{"compound": "spinel ZnFe2O4", "space_group": "Fd-3m", "method": "revPBE", "average volume per atom [Å^3/atom]": 11, "experiment": "volume 10.74 Å³/atom (diffraction)"}